- iodargyrite (AgI), based on the r²SCAN-rVV10 crystal structure: G₀W₀@PBE calculated direct band gap 2.87 eV [lab value: band gap = 2.8 eV]